Computed values

| formula | space group | case | observed | theory | remark | result |
|---|---|---|---|---|---|---|
| CsAuPaS3 | Cmcm | - | - | r2SCAN+rVV10 shifted to the HSE06 gap | - | refractive index along the a axis at 589 nm 2.46; refractive index along the b axis at 589 nm 2.22; n (E ∥ c, λ = 589 nm) 2.54 |
| rhombohedral In8Ga6Sn | R-3 | - | - | DFT (r2SCAN) | - | convex hull distance ΔE_hull 83 meV per atom |
| Zn4SeS3 | R3m | Gd on Zn's site, site 3a at 0 0 0.75, in the growth that favours it most | - | r2SCAN with HSE06 band edges | - | ΔE_f(q = +1) with the Fermi energy at the VBM -0.01 eV; ΔE_f(q = 0) with the Fermi energy at the VBM 2.68 eV |
| tetragonal Cr3MnNi12 | P4/mmm | - | - | r2SCAN + SOC | - | Mn orbital moment for magnetization along the c axis 0.014 Bohr magnetons; orbital moment μ_L of Mn for spins parallel to the a axis 0.014 Bohr magnetons |
| hexagonal ZnO (zinc oxide) | P63mc | - | - | r2SCAN + SOC | The undoped crystal's own electrons and holes change the coefficient by 10 μV/K or more up to 10¹⁸ per cm³ at 900 K, and the second set's often at heavier doping and lower temperature too. Those values hang on the gap, and on giving electrons and holes the same relaxation time. r2SCAN usually makes a gap too narrow. HSE06 gives these bands a gap of 2.45 eV | intrinsic Seebeck coefficient at 600 K with DOS scattering -951 μV K⁻¹ |
| Sc2(CN2)3 | R-3c | at 300 K | - | DFT (r2SCAN) | - | κ_L along c in a single 100 nm grain 6.4 W/mK |
| monoclinic Cs6Au2I3Cl | C2/m | - | - | r2SCAN+rVV10 | - | V_zz at the Au nucleus -1.77 ×10²¹ V/m²; EFG asymmetry (Au) 0.03; size of the Au NMR quadrupolar coupling C_Q 23.4 MHz; highest NQR transition frequency for Au 11.7 MHz |
| tetragonal In8As | I4/mmm | - | - | DFT (r2SCAN) | - | convex hull distance ΔE_hull 143 meV per atom |
| monoclinic PtPuBr6 | C2/m | - | - | r2SCAN+rVV10 shifted to the HSE06 gap | - | n at 589 nm 1.57 |
| tetragonal ZnAl2GeN4 | I-42m | - | - | DFT (r2SCAN) | - | n (E ⊥ c) 2.209; index of refraction for c-polarized light 2.206 |
| Sr5AgAu2 | I4/mcm | - | - | DFT (r2SCAN) | - | V_zz at the Au nucleus -9.77 ×10²¹ V/m²; EFG asymmetry (Au) 0.06; size of the Au NMR quadrupolar coupling C_Q 129 MHz; highest NQR transition frequency for Au 64.7 MHz |
| tetragonal CsAuCl3 perovskite | - | - | - | r2SCAN+rVV10 shifted to the HSE06 gap | - | n at 589 nm 1.83 |
| hexagonal ScAl3C3 | P63/mmc | holes | - | HSE06 + SOC | - | Seebeck coefficient (1e+18 cm⁻³ doping, 900 K) 229 μV K⁻¹; Seebeck coefficient (1e+19 cm⁻³ doping, 900 K) 358 μV K⁻¹; Seebeck coefficient (1e+20 cm⁻³ doping, 900 K) 183 μV K⁻¹ |
| orthorhombic Ba2LaInS5 | Cmc21 | - | - | r2SCAN+rVV10 | - | root mean square displacement (RMSD) of In along the crystallographic a axis at 298 K 0.094 angstrom; r.m.s. amplitude of vibration of indium parallel to the b axis at 298 K 0.163 angstrom; rms thermal displacement of In atoms parallel to c at 298 K 0.112 angstrom; root mean square displacement (RMSD) of S along the crystallographic a axis at 298 K 0.098 angstrom; r.m.s. amplitude of vibration of sulfur parallel to the b axis at 298 K 0.114 angstrom; rms thermal displacement of S atoms parallel to c at 298 K 0.107 angstrom |
| monoclinic CsHSeO4 (cesium hydrogen selenate) | P21/c | electron transport | - | r2SCAN + SOC | - | Seebeck coefficient (1e+21 cm⁻³ doping, 300 K) -19 μV K⁻¹ |
| orthorhombic BaAuP | Cmcm | - | - | r2SCAN+rVV10 | - | V_zz at the Au nucleus -57.9 ×10²¹ V/m²; EFG asymmetry (Au) 0.18 |
| alpha-zinc metaphosphate | - | point defect Zn(i), growth conditions giving the lowest defect formation energy | - | r2SCAN with HSE06 band edges | further charges may be stable | ΔE_f(q = +1) with the Fermi energy at the VBM -0.51 eV |
| rhombohedral La2MnPt6B | R-3m | - | - | r2SCAN + SOC | - | magnetic anisotropy constant K -0.30 MJ/m³; E_MCA -0.35 meV per magnetic atom |
| 6H-SiC | P63mc | - | refractive index = 2.65 (6H, at 620 nm, in the basal plane, 293 K), refractive index = 2.69 (6-layer polytype, at 589.3 nm, along c) | DFT (r2SCAN) | - | n (E ⊥ c) 2.562; index of refraction for c-polarized light 2.601 |
| ditantalum boride (101) [I4/mcm] contact on GST124 (0001) [R-3m] | - | - | - | r2SCAN+rVV10 with HSE06 band edges | this method failed a lab check: a barrier's change between two metals on one substrate | φ_Bn -0.01 eV; φ_Bp 0.14 eV |
| monoclinic Hg2CdTe3 | Cc | - | - | r2SCAN+rVV10 | - | root mean square displacement (RMSD) of Hg along the crystallographic a axis at 298 K 0.206 angstrom; r.m.s. amplitude of vibration of mercury parallel to the b axis at 298 K 0.206 angstrom; rms thermal displacement of Hg atoms parallel to c at 298 K 0.208 angstrom; root mean square displacement (RMSD) of Cd along the crystallographic a axis at 298 K 0.171 angstrom; r.m.s. amplitude of vibration of cadmium parallel to the b axis at 298 K 0.168 angstrom; rms thermal displacement of Cd atoms parallel to c at 298 K 0.171 angstrom |
| monoclinic FeNi4Ga | C2/m | - | - | r2SCAN + SOC | - | magnetic anisotropy constant K 0.0066 MJ/m³; E_MCA 0.0009 meV per magnetic atom |
| tetragonal La4YN5 | I4 | holes | - | HSE06 + SOC | - | Seebeck coefficient (1e+18 cm⁻³ doping, 900 K) 514 μV K⁻¹; Seebeck coefficient (1e+19 cm⁻³ doping, 900 K) 534 μV K⁻¹; Seebeck coefficient (1e+20 cm⁻³ doping, 900 K) 342 μV K⁻¹; Seebeck coefficient (1e+21 cm⁻³ doping, 900 K) 166 μV K⁻¹ |
| tetragonal CaZrV2O8 | I-4m2 | point defect Mo(V), 2b position, fractional coordinates 0, 0, 0.5, optimal growth conditions for forming the defect | - | r2SCAN with HSE06 band edges | further charges may be stable | energy of defect formation with the Fermi level at the gap centre -0.18 eV |